Simulation summary

HSE06@PBE run on Ag4 Se1 Te1 (Pc, no. 7), 1.5 GPa finished: theoretical bandgap energy = 0.2 eV
r2SCAN run on CaCu5-type YCu5 (P6/mmm, no. 191), under biaxial strain of -0.5% in the (0001) plane (remark: doubtful: the average over energy may be far from the value at the Fermi level itself, and can even change the other way) finished: N(E) within ~0.2 eV of EF = 0.513 states/eV per atom
PBE run on As1 Mo1 Si1 (P4/nmm, no. 129) finished: volume per atom = 16 Å³ per atom
r2SCAN run on CaMnFeP2 (I-4m2), +1% biaxial strain in the (001) plane finished: N(E) within ~0.2 eV of EF = 0.780 states/eV per atom
PBEsol run on Cd1 Hg1 Se1 Te1 (P3m1, no. 156), -0.5% uniaxial strain parallel to [0001] finished: average strain perpendicular to the loading direction = 0.150 %
LDA run on C2 Co3 Cu3 Mg2 (P-4m2, no. 115) finished: N(E) within ~0.2 eV of EF = 0.572 states/eV per atom
SevenNet-l3i5 (machine-learned potential) run on N8 Nb1 Zr7 (C2/m, no. 12) finished: lowest zone-centre optic mode frequency (negative when imaginary) = 77.37 cm-1
PBE+D3(BJ) run on h-MgO (P63/mmc) (remark: without LO-TO splitting) finished: highest phonon wavenumber at q = 0 (without LO–TO splitting) = 547 cm-1 [experimental value: MgO (rocksalt, Fm-3m): highest zone-centre phonon 396 cm⁻¹ (single crystal, 300 K, infrared spectroscopic ellipsometry)]
vdW-DF2 run on orthorhombic Cu3AsS4, under biaxial strain of -0.75% in the (001) plane finished: total energy per atom referenced to zero strain = 0.766 meV atom⁻¹, average in-plane stress (tensile positive) = -0.846 GPa
PBEsol run on Cd3 Se4 Zn1 (P-43m, no. 215) finished: theoretical bandgap energy = 0.5 eV
PBE run on Co2P (Pnma) (remark: doubtful: it includes the strain energy of another functional's geometry) finished: E_form = -0.5 eV/atom [experimental value: formation enthalpy -187.4 kJ/mol (rhomb, 298 K)]
PET-OMat-S (machine-learned potential) run on half-Heusler HfNiSi finished: volume per atom = 16 Å³ per atom
r2SCAN run on O2 Sn1 Zn1 (Pm, no. 6), 16 GPa finished: volume per atom = 12 Å³ per atom
RPBE run on Al1 In1 N6 Sc4 (Pm, no. 6) (remark: doubtful: it includes the strain energy of another functional's geometry) finished: E_form = -1.4 eV/atom
MACE-MPA-0 (machine-learned potential) run on B1 Li1 Zn3 (P6/mmm, no. 191) finished: volume per atom = 14 Å³ per atom
PBEsol run on C2 Mo1 Si1 (P3m1, no. 156), 8 GPa finished: volume per atom = 11 Å³ per atom